First-principles data

formula	symmetry	method	remark	volume [Å³ per atom]	measured
As2SeSBr2	Pm	LDA	-	24.4	-
ordered Sr0.25Ca0.75Ag2	C2	r2SCAN	-	23.7	-
CoNi3B4	Pm	r2SCAN	-	7.8	-
sulvanite (Cu3VS4)	-	AM05	-	19.1	volume 19.59 Å³/atom (diffraction)
Zr8Sn3SiGe4	Cm	r2SCAN	-	20.2	-
MoCo3	Pmmn	PBEsol	-	11.1	MoCo3 (P63/mmc): volume 11.69 Å³/atom (diffraction)
TiMoN	I41md	SevenNet-0 (machine-learned potential)	-	12.5	-
MgZr6Sn	P-6m2	r2SCAN	-	22.4	-
MgPd5AlGa	Fmm2	PET-OMat-S (machine-learned potential)	-	15.2	-
TaPd5	P2/m	BEEF-vdW	-	15.9	-
C15 ZrNi2	-	PET-OMat-S (machine-learned potential)	-	14.0	volume 13.84 Å³/atom (diffraction)
Sc2PtPdGa4	Amm2	PBEsol	-	16.5	-
K2CdSiTe4	I-42m	PET-OMAD-S (machine-learned potential)	-	31.8	-
LaSc2Al3	P4/mmm	MACE-MPA-0 (machine-learned potential)	-	21.9	-
CrRu3	P63/mmc	r2SCAN	-	13.0	-
Rb3ClBr2	P-3m1	r2SCAN	-	39.7	-
Hf6Sb2As	P-62m	PBEsol	-	20.4	-
Ti5NbIr6	Immm	PBEsol	-	14.7	-
Zn4SSeTe2	P-4m2	PET-OMat-S (machine-learned potential)	-	25.6	-
CdZn2S2Se	P63mc	HSE06	-	22.8	-
InBiS2	R-3m	PBEsol	-	25.1	-
Al2YBiO6	Cm	HSE06	-	11.6	-
RbCuMnTeS	C2221	HSE06	not the ground state	26.7	-
Ba6Mg6AsP5H6	P31m	PBEsol	-	20.4	-